DFT results

Crystal; Space group; Case; experimental value; Functional; Remark; Mean atomic volume [Å^3/atom]
CsCl-type RbI; Pm-3m; +2% biaxial strain in the (001) plane; unstrained RbI (Fm-3m): volume = 49.47 Å³/atom (diffraction); PBEsol; -; 42.6
GeC; P6_3/mmc; -; -; PET-OMAD-S+D3(BJ) (machine-learned potential); -; 17.2
AgCuAl2; P2/m; +1.2% biaxial strain in the (001) plane; -; EAM (force field); doubtful: it relaxed to a cell whose proportions differ from the given one's by over 8%; 15.8
V4Al2CO; P-3m1; -; -; MACE-MPA-0 (machine-learned potential); -; 13.0
Sr2HfTiO6; Amm2; -2% biaxial strain in the (001) plane; -; SevenNet-0 (machine-learned potential); -; 13.1
lonsdaleite (C); P6_3/mmc; -; volume = 5.66 Å³/atom (diffraction); rVV10; -; 5.8
TiTa2Nb2N5; R3m; at 4 GPa; -; PET-OMAD-S (machine-learned potential); -; 10.1
α-BiFeO3; -; -; volume = 12.48 Å³/atom (diffraction); SevenNet-l3i5 (machine-learned potential); -; 12.9
Hf2SnO6; Immm; -; -; rSCAN; -; 10.7
Cu6GaSi; Pmm2; -; -; PET-OMAD-S (machine-learned potential); -; 11.8
MnFe2Al; I4/mmm; -; -; PBEsol; -; 11.0
CrFeB4; P-6m2; -2% uniaxial strain along [1-100]; -; PET-OMat-S (machine-learned potential); -; 7.8
rhombohedral NiSe; -; -; NiSe (P63/mmc): volume = 15.55 Å³/atom (diffraction); rev-vdW-DF2; -; 15.9
In3GaP3Sb; Pmm2; -; -; WC; -; 26.3
ZrTi2Nb2N5; R3m; -3.6% uniaxial strain along [0001]; -; r²SCAN; -; 10.4
2H delafossite AgAlO2; -; at 8 GPa; AgAlO2 (P63/mmc) at ambient pressure: volume = 11.09 Å³/atom (diffraction); optB88-vdW; -; 10.9